r2SCAN+D3(BJ) predicts that K₂MgH₃F [Immm, no. 71] ((001) in-plane biaxial strain of +1%) has a calculated band gap of 4.15 eV.

r2SCAN predicts that MoWIrCu [F222, no. 22] has a density of states within about 0.4 eV of the Fermi level of 0.894 states/eV per atom, a highest zone-centre vibration of the computed cell of 230.1 cm⁻¹ and an energy of mixing from W2IrCu and Mo2IrCu in the I4/mmm structure of -4.916 meV/atom.

In experiments on unstrained AlN (P63mc), the volume is 10.43 Å³/atom (diffraction). SevenNet-l3i5 (machine-learned potential) predicts that AlN [F4̄3m, no. 216] ((001) in-plane biaxial strain of +2%) has a volume of 10.8 Å³/atom.

LDA gives AgSc₂AsSe₂ [I4̄m2, no. 119] a mean electron effective mass of 1.05 m_e.